| Formula | Symmetry | lab value | Theory | Remark | Result |
|---|---|---|---|---|---|
| hexagonal WC | P-6m2 | longitudinal speed of sound = 7.04 km/s (ceramic, hot-pressed, 2.8 wt% W2C, about 1% porosity), transverse speed of sound = 4.4 km/s (ceramic, 98.5% dense, sound velocity measurement), Debye temperature = 621 K (calorimetric, per gram-atom basis, average or preferred value, low-temperature heat capacity) | r2SCAN | - | longitudinal sound velocity 7.17 km/s; transverse acoustic velocity 4.37 km/s; TD 655 K |
| α-hafnium metal | - | bulk modulus = 109 GPa (300 K) | MS2 | - | incompressibility 116 GPa |
| rutile-type osmium(IV) oxide | - | - | HSE06 | - | spin magnetic moment μS on the osmium atom 0.88 μB |
| magnesium aluminium oxide spinel | Fd-3m | highest zone-centre phonon = 768 cm⁻¹ (cubic spinel, single crystal, confocal Raman) | PBE | without LO-TO splitting | top zone-centre optical mode 732 cm^-1 |
| YNiAl2 | Cmcm | - | HSE06+D3 | - | cell parameter a 3.967 Å; unit cell dimension b 10.086 Å; c 6.729 Å |
| chalcopyrite AgGaSe2 | I-42d | bulk modulus = 65 GPa (chalcopyrite) | B3LYP | - | incompressibility 47 GPa |
| rhombohedral aluminum trihydride | R-3c | formation enthalpy = -2.73 kcal/mol (298 K) | MS2 | - | E_form -0.14 eV per atom |
| tetragonal diplatinum silicide | - | volume = 15.49 Å³/atom (diffraction) | BEEF-vdW | - | V/N 16.0 Å³/atom |